Curie-Weiss temperature, by material and method

CoRh2O4 (Fd-3m). Experiment gives -31 K (spinel), -35.8 K (for Co, from the magnetic susceptibility, on a polycrystal) and -30 K (spinel). Calculations give -19 K with r²SCAN+U fit to orders and -19 K with r²SCAN+U.

brucite-type Ni(OH)2. Measurements give 36 K (Curie-Weiss fit 90-300 K). Calculations give 16 K with r²SCAN+U+rVV10 and 16 K with r²SCAN+U+rVV10 fit to orders.

stannite Cu2MnSnS4 (I-42m). Experiment gives -25 K (for Mn, from the magnetic susceptibility, on a single crystal). Calculations give -55 K with r2SCAN meta-GGA.

olivine LiCoPO4. Experiment gives -90 K. Calculations give -41 K with r²SCAN+U.

NiPS3 (C2/m). In the lab it is -712 K. Calculations give -158 K with r2SCAN meta-GGA.

spinel MnSc2Se4. Experiment gives -18.4 K (by magnetic susceptibility, on a polycrystal). Calculations give -34 K with r2SCAN meta-GGA.

KMnF4 (P21/c). Measurements give -27 K (powder, magnetic susceptibility) and -45 K (powder, magnetic susceptibility). Calculations give 60 K with r²SCAN+U.

MnVO3 (P-1). Experiment gives -430 K (MnVO3 I, triclinic distorted ilmenite, dc susceptibility). Calculations give -66 K with r²SCAN+U.